## Mo5Se8Te2 in No. 8, nanosheet, 1 layer thick
LDA results
E_vac − E_CBM: 3.92 eV

## Sn2ZrF8 in No. 12
SCAN+rVV10 results
remark: doubtful: it includes the strain energy of another functional's geometry
ΔE_f: -3.12 eV atom⁻¹

## MgRuGa in No. 107, (110) surface, slab thickness = 13.5 Å
HSE06 results
theoretical energy band gap: 0.00 eV

## RbLiZnO2 in C2/m, (100) surface, 14.3 Å film
r2SCAN results
surface energy per unit area: 0.63 J/m^2

## ScZr2N3, slab model of the (10-10) surface, parent-cubic {211} orientation, thickness of about 11 Å, with replacement of the outermost nitrogen by oxygen
LDA results
electron work function: 3.94 eV

## Cu2ZnSiSSe3 in No. 1, Cu_Se⁰ defect (site 2 of 2), 40-atom supercell
r2SCAN results
average outward movement of the atoms coordinating the defect site: -0.336 Å
maximum host-atom displacement: 1.609 Å

## Ba2CdTeO6 in R-3, neutral O vacancy, 30-atom cell
HSE06 results
theoretical widest band gap in the vicinity of the Fermi level: 1.594 eV
theoretical HOMO-LUMO energy gap ΔE_HL: 1.594 eV
experimental value: undoped Ba2CdTeO6 (I4/m): band gap 3.3 eV (powder, diffuse reflectance)

## TaRu3B in No. 221, Ru_B⁰ defect, 40-atom supercell
SG4 results
mean density of states in a window of roughly ±0.4 eV centred on E_F: 0.492 states/eV per atom

## Pd3Zn2O8 in No. 12, (110) surface, slab thickness = 10.0 Å
PBEsol results
E_vac − E_CBM: 6.32 eV

## nickel monoboride in No. 62
PET-OMat-S (machine-learned potential) results
ΔE_f: -0.22 eV atom⁻¹
experimental value: NiB (Cmcm): formation enthalpy -46 kJ/mol (quoted from thermochemical reference data)

## Hf5Te4 in No. 87, (110) surface, slab thickness = 15.0 Å
r2SCAN results
electron work function: 3.46 eV

## germanium monosulfide, nanosheet
HISS results
remark: doubtful
E_vac − E_CBM: 3.83 eV